formula & symmetry & system & experiment & theory & remark & result \\
\hline
hexagonal antiperovskite Ba3SbN & P63/mmc, #194 & temperature: 600, bands: hse06, carriers: holes, doping: 19 & - & phonons at Γ and the response to a field (r²SCAN+rVV10) & - & static permittivity, as AMSET was given it 32.5; polar phonon's effective energy 24 meV \\
Lu6TcO12 & R-3 & - & - & r2SCAN & - & volume 12.8 Å³/atom \\
LiFe2GaRh2O8 & P212121, #19 & (010) face & - & r²SCAN+U & - & surface energy 1.53 J/m2 \\
SnO2 & Pbcn & - & SnO2 (rutile, P42/mnm): band gap = 3.8 eV (powder, UV-vis-NIR diffuse reflectance) & r2SCAN & - & calculated least direct gap 1.95 eV \\
Sc3SbTe2 & Immm & - & - & r²SCAN+rVV10, from the optical spectrum & - & plasma energy of the free electrons 4.25 eV \\
CsGaTe2 & C2/c & - & - & r2SCAN & - & electronic permittivity by r2SCAN 5.23 \\
YI2 & R3m, #160 & - & - & r2SCAN & - & calculated band gap 0.65 eV \\
LiAlWSiN4 & R3m, #160 & - & - & r2SCAN & - & volume 9.9 Å³/atom \\
SrFe2O4 & P21, #4 & - & - & r2SCAN & - & shear modulus 31 GPa; Young's modulus 80 GPa \\
AlN & P3m1 & - & AlN (F-43m): highest zone-centre phonon = 646 cm⁻¹ (film, infrared spectroscopic ellipsometry) & r2SCAN & without LO-TO splitting & highest zone-center phonon 908 cm-1 \\
LaBiAl2S6 & Pmn21, #31 & - & - & r2SCAN & - & volume 22.7 Å³/atom \\
Cs3ZrTeBr5 & Cmmm, #65 & - & - & HSE06 & - & calculated least direct gap 1.75 eV; calculated band gap with spin-orbit coupling 1.66 eV \\